Simulation summary

HISS gives ZnPb3S3Se [R3m] (on the lattice of SnPb3S3Se) (remark: doubtful: a control may not isolate what it is meant to, or may not be quite as described) a computed smallest direct gap of 1.329 eV.
HISS gives Pb3ZnSe4 [I-42m] (on the lattice of Hg3ZnSe4) a computed smallest direct gap of 0.265 eV.
DD-r2SCANH gives oxygen [#63] (under 6 GPa) a computed smallest direct gap of 1.775 eV.
DFT-HSE06 predicts that ordered BeSe0.5Te0.5 [#122] has a computed smallest direct gap of 2.955 eV.
optB88-vdW gives InGaPoSe2 [#9] a computed smallest direct gap of 1.047 eV.
SCAN+rVV10 predicts that Mg2BeS3 [Cc] has a computed smallest direct gap of 4.027 eV.
M08-HX predicts that Ba3STe2 [P-3m1] has a computed smallest direct gap of 4.615 eV.
DFT-PBEsol predicts that ZnAl2SnP4 [I-42m] has a computed smallest direct gap of 1.506 eV.
DFT-PBEsol gives BaSrH3Br [C2/m] a computed smallest direct gap of 1.930 eV.
CAM-B3LYP gives LiNi2IO6 [R3] a computed smallest direct gap of 7.005 eV, an isotropic shear modulus μ (Hill approximation) of 60.42 GPa, a modulus of elasticity (Hill average) of 153.1 GPa, an elastic stiffness c11 of 242.5 GPa, an elastic stiffness c12 of 93.05 GPa and an elastic stiffness c13 of 42.25 GPa.
DFT (LDA) predicts that chalcopyrite magnesium silicon arsenide (-3% biaxial strain parallel to (110), zero out-of-plane strain) has a computed smallest direct gap of 0.827 eV. As measured, unstrained MgSiAs2 (I-42d) has a band gap of 1.83 eV.
GW (G₀W₀@r2SCAN) gives lanthanum fluoride selenide [#166] (with the lattice vectors of LaSF) a computed smallest direct gap of 3.926 eV. In experiments on unstrained LaSeF (P4/nmm), the band gap is 2.3 eV (powder, diffuse reflectance).
HLE17 predicts that wolframite-type scandium tantalate ((010) biaxial strain, ε = -0.75%) has a computed smallest direct gap of 4.113 eV.
DFT-HSE06 gives SrCa2F6 [#162] a computed smallest direct gap of 8.816 eV.
DSH predicts that ScIn3AlN5 [#160] has a computed smallest direct gap of 1.692 eV.
DFT-PBEsol gives Ba4H4ICl3 [#107] a computed smallest direct gap of 2.888 eV.
r2SCAN+rVV10 predicts that lead antimonate [#74] has a computed smallest direct gap of 2.498 eV.
r2SCAN0 gives ordered Si0.5Ge0.5O2 [#9] ((001) biaxial strain, ε = -0.8%) a computed smallest direct gap of 7.864 eV.
DFT-HSE06 gives MgCd5S6 [#8] ((010) biaxial strain, ε = -2.4%) a computed smallest direct gap of 2.409 eV.
DFT-HSE06 gives BeHgZnS3 [Imm2] (-0.75% biaxial strain in the (100) plane) a computed smallest direct gap of 2.374 eV.
HSE06+D3 predicts that orthorhombic antimony selenide (+1% [001] uniaxial strain) has a computed smallest direct gap of 1.526 eV, a strain energy per atom of 0.270 meV/atom and a stress along the uniaxial loading direction (positive for tension) of 0.304 GPa. In the lab, unstrained Sb2Se3 (orthorhombic, Pnma) shows a smallest direct gap of 1.17 eV (298 K).
TASK predicts that RbY2InS4 [#187] ((11-20) biaxial strain, ε = -1%) has a computed smallest direct gap of 3.301 eV.
mBJ predicts that Y2CN2O2 [P63/mmc] has a computed smallest direct gap of 5.861 eV.
DFT-HSE06 predicts that LuGaSe2 [Pm] has a computed smallest direct gap of 0.756 eV and a directionally averaged hole effective mass (harmonic mean) of 0.106 m₀.
DSH gives B3 beryllium sulfide ((110) biaxial strain, ε = +0.75%) a computed smallest direct gap of 7.288 eV.
LDA (VWN) gives rhombohedral potassium niobate a computed smallest direct gap of 2.970 eV.
r2SCANh predicts that GaAl2B2N5 [#160] ((0001) biaxial strain, ε = -2.25%) has a computed smallest direct gap of 4.888 eV.
SCAN0 gives ScInS2 [#166] a computed smallest direct gap of 3.241 eV.
TASK gives Ca3GeS4 [Pmm2] a computed smallest direct gap of 1.586 eV.
DFT (LDA) predicts that CsSnBr3 [I4/mcm] has a computed smallest direct gap of 0.356 eV.
DFT-HSE06 predicts that Ag2HgSiSe4 [#121] (shear strain of +6.75% between the [110] and [001] directions) has a computed smallest direct gap of 0.983 eV, a strain energy per atom of 7.652 meV/atom and a shear stress of 1.377 GPa.
r2SCAN+rVV10 predicts that MgCd2ZnO4 [#74] has a computed smallest direct gap of 0.978 eV.